* nickel trifluoride (P312, no. 149): r2SCAN+U cell volume per atom 10.3 A^3/atom
* Pt₄AgHg₃ (I4/mmm, no. 139): r2SCAN meta-GGA cell volume per atom 17.2 A^3/atom
* V3Cr2OsSi2 (Pmm2), no spin: r2SCAN meta-GGA cell volume per atom 12.3 A^3/atom
* K₂AgCl₃F₂ (P4/mmm, no. 123): r2SCAN meta-GGA cell volume per atom 21.9 A^3/atom
* Ag₂PdF₆ (P3̄1m, no. 162): r2SCAN+rVV10 cell volume per atom 13.9 A^3/atom
* mercury(I) oxide (P1̄, no. 2): r2SCAN+rVV10 cell volume per atom 19.0 A^3/atom
* Fe₂Si₃ (P4̄c2, no. 116): r2SCAN meta-GGA cell volume per atom 11.7 A^3/atom
* Zr₃Ni₄Sb₄ (I4̄2m, no. 121): DFT (PBE) cell volume per atom 20.5 A^3/atom
* RbBaGaThTe₅ (Cmc2₁, no. 36): r2SCAN+rVV10 cell volume per atom 37.7 A^3/atom
* lithium chlorite (P4₂/ncm, no. 138): r2SCAN meta-GGA cell volume per atom 14.3 A^3/atom; vs observed: volume = 14.35 Å³/atom (293 K, diffraction)
* Hf2Br6Cl (C2/m): r2SCAN+rVV10 cell volume per atom 29.9 A^3/atom
* Co4H (P-3m1): r2SCAN meta-GGA cell volume per atom 8.9 A^3/atom
* KTl (Pm3̄m, no. 221): r2SCAN meta-GGA cell volume per atom 37.2 A^3/atom
* LiCoSO₃F₃ (P1̄, no. 2): r2SCAN+U cell volume per atom 12.6 A^3/atom
* La₂Mn₂Br (P6₃/mmc, no. 194): r2SCAN meta-GGA cell volume per atom 27.4 A^3/atom
* Tl3Hg2ScO3 (P21/m): r2SCAN+rVV10 cell volume per atom 20.3 A^3/atom
* potassium hexafluorophosphate (P3̄m1, no. 164): r2SCAN+rVV10 cell volume per atom 16.2 A^3/atom; vs observed: KPF6 (Pa-3): volume = 14.32 Å³/atom (diffraction)
* Tl₂MnPdCl₆ (P4/mbm, no. 127): r2SCAN+U cell volume per atom 24.6 A^3/atom
* Gd₂Pt₁₁ (P6/mmm, no. 191): DFT (PBE) cell volume per atom 17.8 A^3/atom
* Ca₂EuSiO₅ (P4mm, no. 99): r2SCAN meta-GGA cell volume per atom 11.9 A^3/atom
* CsCl-type ZrOs: r2SCAN meta-GGA cell volume per atom 17.5 A^3/atom; vs observed: volume = 17.37 Å³/atom (diffraction)
* Pa₂MnSi₅ (Amm2, no. 38): r2SCAN meta-GGA cell volume per atom 16.8 A^3/atom
* bismuth dioxide (C2/c, no. 15): DFT (PBE) cell volume per atom 15.8 A^3/atom; vs observed: volume = 13.98 Å³/atom (diffraction)
* NaLa₃ZnO₆ (R3̄c, no. 167): r2SCANh cell volume per atom 13.6 A^3/atom